Simulation summary

Formula, Space group, System, expt., Theory, Remark, Result
tetragonal CoPt3, "P4/mmm, no. 123", -, -, PBEsol+DMFT, -, largest persistent d-electron local moment in the paramagnet 1.303 μ_B; largest unscreened (instantaneous) d-shell local moment 1.791 μ_B; quasiparticle mass renormalisation 2.223
triclinic C8H16N2O8S2, "P-1, no. 2", under uniaxial strain of -1% in the [001] direction, -, HISS, -, calculated smallest valence-to-conduction band gap at the same k-point 5.464 eV
Na2O, Fd-3m, -, -, DFT-HSE06, -, calculated band gap 2.29 eV
orthorhombic Ag3Ni5, "Fmmm, no. 69", under uniaxial strain of -2.4% in the [100] direction, -, DFT-r2SCAN, -, a 5.201 angstrom; b-axis lattice constant 7.470 angstrom; unit cell dimension c 10.70 angstrom; volumetric mass density 9.859 g/cm^3; mean nearest-neighbor separation 2.534 angstrom; smallest first-neighbour distance of nickel 2.472 angstrom
tetragonal Al2Ga2N5Sc, "I-4m2, no. 119", -1% equibiaxial strain in (001), -, DFT-PBEsol, -, cell volume per atom 11.4 Å³ per atom
triclinic C8H12O4, "P-1, no. 2", -, "volume 8.54 Å³/atom (298 K, diffraction)", r2SCAN+D3(BJ), -, cell volume per atom 7.9 Å³ per atom
CH4N2S, P21/c, at 4 GPa, -, HSE06+D3, -, calculated smallest valence-to-conduction band gap at the same k-point 5.314 eV; reciprocal of the direction-averaged inverse hole effective mass 1.802 mₑ
rhombohedral Al4Ga3P6Sb, "R3m, no. 160", -, -, DFT-HSE06, -, calculated band gap 0.48 eV
Sc3InGa2Al4Sb10, C2, -, -, DFT-r2SCAN, -, E_f -0.33 eV per atom
tetragonal N5Ta4, "I4/m, no. 87", -2% equibiaxial strain in (100), -, DFT-PBEsol, -, calculated band gap 0.00 eV
orthorhombic Mg3Pt3Zn2, "Immm, no. 71", -, -, DFT (LDA), doubtful: it includes the strain energy of another functional's geometry, E_f -0.69 eV per atom
triclinic CaGeO7SiZr, "P1, no. 1", -1.6% equibiaxial strain in (001), -, DFT-PBEsol, -, calculated smallest valence-to-conduction band gap at the same k-point 4.594 eV
LN-type zinc metatitanate, -, -, -, DFT-r2SCAN, -, cell volume per atom 10.3 Å³ per atom
orthorhombic Ag2GeHgO4, "Aem2, no. 39", -, -, MACE-MPA-0 (machine-learned potential), -, cell volume per atom 16.1 Å³ per atom
tetragonal nickel, "I4/mmm, no. 139", -, "Ni (Fm-3m): band gap 0 eV (a metal, no gap)", DFT-PBEsol, -, calculated band gap 0.00 eV
Sr2LiAgIn4Si2, Amm2, -, -, TM, -, N(E) within ~0.2 eV of E_F 0.232 states/eV per atom